{"compound": "trigonal K₂PtC₂", "space_group": "P3̄m1", "system": "+3% uniaxial strain along [11-20]", "method": "PW91+SOC", "remark": "doubtful", "conduction-band effective mass [m0]": 0.25}
{"compound": "Pb2HgB2O6", "space_group": "R-3m", "method": "MACE-MPA-0 (machine-learned potential)", "compression modulus [GPa]": 88}
{"compound": "monoclinic ordered Mg₀.₂₅Zn₀.₇₅S", "space_group": "Pm", "system": "+1.2% uniaxial strain along [010]", "method": "RPBE", "mean atomic volume [Å3/atom]": 22}
{"compound": "TaTiSi2", "space_group": "Cmmm", "method": "PET-OMAD-S (machine-learned potential)", "frequency of the lowest Γ-point optical mode (negative values denote imaginary frequencies) [1/cm]": -56.31}
{"compound": "orthorhombic InV₂CoH₆", "space_group": "Amm2", "method": "PBE", "mean atomic volume [Å3/atom]": 8}
{"compound": "Ga2InP3", "space_group": "P3m1", "method": "HSE06@PBE", "theoretical direct band gap [eV]": 1.755}
{"compound": "trigonal ordered ZrS₁.₅Te₀.₅", "space_group": "P3m1", "system": "on the lattice of Mo2S3Te", "method": "LDA", "near-Fermi-level density of states (DOS, window half-width ≈ 0.2 eV) [states/eV per atom]": 0.811}
{"compound": "rhombohedral Ta₄Nb₃C₇", "space_group": "R3̄m", "system": "-1.5% biaxial strain in the (0001) plane", "method": "PBEsol", "a-axis lattice constant [angstrom]": 3.095, "unit-cell edge length c [angstrom]": 54.49, "mass per unit volume [g cm⁻³]": 11.98, "average distance from each atom to its closest neighbor [angstrom]": 2.203, "shortest C nearest-neighbour distance [angstrom]": 2.197, "d_max from C to its first coordination shell [angstrom]": 2.218}
{"compound": "tetragonal VO₂", "space_group": "I4₁/amd", "method": "PBEsol", "theoretical energy gap [eV]": 0.0, "measured": "VO2 (P21/c): band gap = 0.6 eV (298 K)"}
{"compound": "monoclinic PtPd₃SiGe₃", "space_group": "Pm", "system": "+2% biaxial strain in the (001) plane", "method": "PBE", "a-axis lattice constant [angstrom]": 5.906, "length of lattice vector b [angstrom]": 3.675, "unit-cell edge length c [angstrom]": 6.114, "mass per unit volume [g cm⁻³]": 9.514, "average distance from each atom to its closest neighbor [angstrom]": 2.510, "shortest Ge nearest-neighbour distance [angstrom]": 2.530}
{"compound": "trigonal AlB₃N₂As₂", "space_group": "P3m1", "method": "r2SCAN+rVV10", "near-Fermi-level density of states (DOS, window half-width ≈ 0.2 eV) [states/eV per atom]": 0.175}
{"compound": "HfPtSe4", "space_group": "P2/m", "system": "+1.5% uniaxial strain along [001], other dimensions held", "method": "MACE-MPA-0+D3(BJ) (machine-learned potential)", "elastic strain energy [meV per atom]": 1.252, "σ_uniaxial (tensile > 0) [GPa]": 1.155}
{"compound": "tetragonal ZnO", "space_group": "P4/nmm", "method": "PBE+D3(BJ)", "mass per unit volume [g cm⁻³]": 5.024, "average distance from each atom to its closest neighbor [angstrom]": 2.010, "a-axis lattice constant [angstrom]": 3.976, "unit-cell edge length c [angstrom]": 3.402, "Zn-site bond length averaged over the 4 nearest neighbours [angstrom]": 2.010, "measured": "ZnO (hexagonal, P63mc): density = 5606 kg/m³ (293 K)"}
{"compound": "orthorhombic tridymite (SiO₂)", "space_group": "C222₁", "system": "+1% biaxial strain in the (001) plane", "method": "PBE", "mean atomic volume [Å3/atom]": 16, "measured": "unstrained SiO2 (C2221): volume = 15.08 Å³/atom (diffraction)"}
{"compound": "hexagonal MoSeTe", "space_group": "P6₃mc", "method": "PBE+D3(BJ)", "conduction-band effective mass [m0]": 0.49}
{"compound": "orthorhombic FeCoNi₂", "space_group": "Pmm2", "method": "MACE-MPA-0 (machine-learned potential)", "mean atomic volume [Å3/atom]": 11}
{"compound": "orthorhombic Ta₅Nb", "space_group": "Pmm2", "method": "PBE", "remark": "doubtful: it includes the strain energy of another functional's geometry", "formation energy per atom [eV atom⁻¹]": 0.2}
{"compound": "rhombohedral SrAg₄PSb", "space_group": "R3m", "method": "PBEsol", "formation energy per atom [eV atom⁻¹]": -0.3}
{"compound": "Mo₂ReS₃Se₃", "system": "two-dimensional structure, +1% biaxial strain in its plane", "method": "PBE", "remark": "doubtful", "work function [eV]": 4.0}
{"compound": "rhombohedral TaTe₂", "space_group": "R3̄m", "system": "-3% uniaxial strain along [11-20]", "method": "LDA", "mean atomic volume [Å3/atom]": 25, "measured": "unstrained TaTe2 (C2/m): volume = 26.32 Å³/atom (diffraction)"}
{"compound": "tetragonal ordered In₀.₇₅Ga₀.₂₅S", "space_group": "I422", "method": "PBEsol", "mean atomic volume [Å3/atom]": 23}
{"compound": "Hf2TiMoSi4", "space_group": "Pmmm", "system": "at 6 GPa", "method": "revPBE", "remark": "doubtful", "near-Fermi-level density of states (DOS, window half-width ≈ 0.2 eV) [states/eV per atom]": 0.569}
{"compound": "orthorhombic LaGaTe₂H₂", "space_group": "Pmm2", "system": "on the lattice of YGaTe2H2", "method": "PBE", "near-Fermi-level density of states (DOS, window half-width ≈ 0.2 eV) [states/eV per atom]": 0.200}
{"compound": "orthorhombic Ba₂SrSn₃O₉", "space_group": "Cmmm", "method": "rigid-ion Morse (force field)", "mean atomic volume [Å3/atom]": 14}
{"compound": "orthorhombic Ti₂NF₂Br", "space_group": "Pmmm", "method": "SevenNet-0 (machine-learned potential)", "formation energy per atom [eV atom⁻¹]": -2.2}
{"compound": "cubic K₂WAgBr₆", "space_group": "Fm3̄m", "method": "PET-OMat-S (machine-learned potential)", "frequency of the lowest Γ-point optical mode (negative values denote imaginary frequencies) [1/cm]": -45.83}
{"compound": "trigonal NbW₃S₄Se₄", "space_group": "P3m1", "method": "GFN1-xTB (tight binding)", "frequency of the lowest Γ-point optical mode (negative values denote imaginary frequencies) [1/cm]": 12.78}
{"compound": "orthorhombic KYTi₂O₆", "space_group": "Amm2", "method": "LAK", "mean atomic volume [Å3/atom]": 12}
{"compound": "orthorhombic ordered Hf₀.₅Ti₀.₅VO₄", "space_group": "Cmm2", "system": "+1% biaxial strain in the (010) plane", "method": "PET-OMat-S (machine-learned potential)", "mean atomic volume [Å3/atom]": 11}
{"compound": "monoclinic ordered Hf₀.₅Ti₀.₅N", "space_group": "C2/m", "system": "+4.5% biaxial strain in the (100) plane", "method": "PBEsol", "d_max from Ti to its first coordination shell [angstrom]": 2.321, "lattice strain perpendicular to the (100) planes [%]": -3.169}
{"compound": "tetragonal TaSi₂", "space_group": "I4/mmm", "method": "PET-MAD-S 1.6 (machine-learned potential)", "remark": "without LO-TO splitting", "highest optical phonon frequency at Γ [1/cm]": 345}
{"compound": "trigonal Hg₂ZnS₃", "space_group": "P3m1", "method": "MACE-MPA-0 (machine-learned potential)", "remark": "without LO-TO splitting", "highest optical phonon frequency at Γ [1/cm]": 293}